First-principles data

Compound & Symmetry & System & Functional & Result & experiment \\
\hline
intermetallic Y$_2$RuIn & P4/mmm, no. 123 & - & PBEsol & electrical resistivity due to phonon scattering at 300 K along the least resistive direction 15.33 uOhm cm; ratio of the resistivity along the least conductive direction to that along the most conductive 1.64; phonon contribution to the electrical resistivity at 77 K (Ziman formula) 4.14 uOhm cm; relative temperature coefficient of the electron-phonon resistivity, d(ln ρ)/dT, at 300 K 0.35 % per K; τ$_{Drude}$(300 K) 12.7 fs; ħω_p (PBEsol) 4.30 eV & - \\
Cu$_2$O$_2$S & I-4, no. 82 & - & HSE06 & computed E$_{gap}$ 2.39 eV & - \\
YbAuSb & P63mc & - & r2SCAN+rVV10 & net magnetization 0.00 μ_B/atom & - \\
GeBr$_4$ (tetrabromogermane) & I-43m, no. 217 & - & r2SCAN+rVV10 & volume per atom 39.3 Å^3/atom & GeBr4 (P21/c): volume = 34.68 Å³/atom (93 K, diffraction) \\
intermetallic RhSn$_4$ & P3$_1$21, no. 152 & - & r²SCAN & net magnetization 0.00 μ_B/atom & - \\
TlIBrF & P2$_1$/m, no. 11 & - & r2SCAN+rVV10 & min. optical phonon freq. (Γ point) 22 cm-1; maximum phonon frequency ω$_{max}$ at Γ (with NAC) 372 cm-1 & - \\
Rb$_2$Te$_3$ (rubidium telluride) & Cmc2$_1$, no. 36 & - & HSE06 & computed direct band gap 1.27 eV & - \\
SrAlGe (strontium aluminum germanide) & P-6m2, no. 187 & - & r2SCAN, for the best-conducting or the mean polarisation & ħω at interband Im ε = 1 (best-conducting or mean polarization) 0.80 eV; first plasmon energy E$_p$ (best-conducting or mean polarisation) 12.57 eV & - \\
ScRbH$_2$O & P4/mmm, no. 123 & - & r²SCAN & formation energy -1.39 eV atom⁻¹ & - \\
fcc scandium(II) hydride & - & - & anisotropic Eliashberg theory in PBEsol & anisotropic Eliashberg T$_c$ 0.0 K & - \\
IrNbO₂Cl₄ & C2/m & - & r2SCAN, of the electrons alone & birefringence magnitude 0.657; index of refraction 2.300 & - \\
K2LaO(AsO4) & Ima2 & - & r²SCAN & net magnetization 0.00 μ_B/atom & - \\
BaHo$_2$O$_4$ (barium holmium oxide) & Pnma, no. 62 & temperature: 300 & r²SCAN & phonon thermal conductivity along the c axis at 300 K from r2SCAN Boltzmann transport calculations 3.91 W/mK & - \\
B$_2$SO$_6$ & C2, no. 5 & - & r2SCAN+rVV10 & formation energy -1.94 eV atom⁻¹ & - \\
Ca$_2$InTa$_3$O$_{10}$ (calcium indium tantalum oxide) & P4/mmm, no. 123 & - & r²SCAN & ρ$_{calc}$ 6.53 g/cm3; ΔE vs. competing phases 126 meV atom⁻¹; cohesive energy per atom 6.64 eV atom⁻¹ & - \\
GaHTe & Cmc2$_1$, no. 36 & - & r2SCAN with spin-orbit coupling & r2SCAN VBM valley splitting 0.000 meV & - \\
LuBiTe (lutetium bismuth telluride) & P4/nmm, no. 129 & - & rev-vdW-DF2 & formation energy -0.86 eV atom⁻¹ & - \\
Ti4O7 & C2/m & - & r2SCAN+U & formation energy -3.21 eV atom⁻¹ & Ti4O7 (β): formation enthalpy = -3404.5 kJ/mol (298 K) \\
SrPdP (strontium palladium phosphide) & P-6m2, no. 187 & - & PBEsol & volume per atom 21.4 Å^3/atom & - \\
BiTaO$_4$ (bismuth orthotantalate) & Cmc2$_1$, no. 36 & - & r²SCAN & net magnetization 0.00 μ_B/atom & - \\
NaLiPdS2 & Imm2 & - & evGW0 from r2SCAN & minimum direct band gap (evGW0) 2.80 eV & - \\
BaMg(CO$_3$)$_2$ (barium magnesium carbonate) & R-3, no. 148 & - & PBEsol & net magnetization 0.00 μ_B/atom & - \\
CdZrB$_2$O$_6$ & R-3, no. 148 & - & r²SCAN & hole effective mass in the heaviest direction 2.19 m₀; splitting between the top two valence bands at the VBM 0.64 eV; minimum interband spacing to the next-higher band over near-edge electron states 0.49 eV; minimum splitting between the top two valence bands near the VBM 0.49 eV; energy separation between the CBM and the opposite-spin conduction band edge 0.00 eV; splitting between the spin-up and spin-down valence band maxima 0.00 eV & - \\
chernovite (yttrium orthoarsenate) & - & - & r²SCAN & electronic dielectric permittivity ε$_{el}$ (r2SCAN meta-GGA) 3.34 & - \\